MgTaIr2 (space group I4/mmm, no. 139) by PBEsol -> intrinsic resistivity at 300 K 12 μΩ·cm
Ni3Sb (space group Pm-3m, no. 221) by r²SCAN -> intrinsic resistivity at 300 K 30 μΩ·cm
AlB2-type yttrium diboride by PBEsol -> intrinsic resistivity at 300 K 13 μΩ·cm [lab value: resistivity = 39 μΩ cm (300 K)]
AgZr6Sn (space group P-6m2) by r²SCAN -> intrinsic resistivity at 300 K 149 μΩ·cm
NbTiMo2Si4 (space group Pm, no. 6) by r²SCAN -> intrinsic resistivity at 300 K 72 μΩ·cm
Ca2RhAuN (space group P4/mmm) by r²SCAN -> intrinsic resistivity at 300 K 7 μΩ·cm
Ta2SiGe3 (space group C2) by PBEsol -> intrinsic resistivity at 300 K 32 μΩ·cm [lab value: TaGe1.5Si0.5 (alloy, P6222): resistivity = 46 μΩ cm (298 K)]
TaRu3RhAl3 (space group Amm2) by r²SCAN -> intrinsic resistivity at 300 K 11 μΩ·cm
Zr2AuZn (space group I4/mmm) by PBEsol -> intrinsic resistivity at 300 K 25 μΩ·cm
Zr2MgIn (space group I4/mmm, no. 139) by r²SCAN -> intrinsic resistivity at 300 K 33 μΩ·cm
MgHf2C (space group P63/mmc, no. 194) by r²SCAN -> intrinsic resistivity at 300 K 20 μΩ·cm
MgSc3Ru2 (space group P4/mmm, no. 123) by PBEsol -> intrinsic resistivity at 300 K 12 μΩ·cm
YTiPt4Al2 (space group P-6m2, no. 187), in the unit cell of YScPt4Al2 by r²SCAN -> intrinsic resistivity at 300 K 33 μΩ·cm
V4GaGeC2 (space group P-6m2, no. 187) by r²SCAN -> intrinsic resistivity at 300 K 21 μΩ·cm
Ti3TaAl2C2 (space group P3m1, no. 156) by r²SCAN -> intrinsic resistivity at 300 K 20 μΩ·cm
YIr2GeP (space group I4mm) by PBEsol -> intrinsic resistivity at 300 K 22 μΩ·cm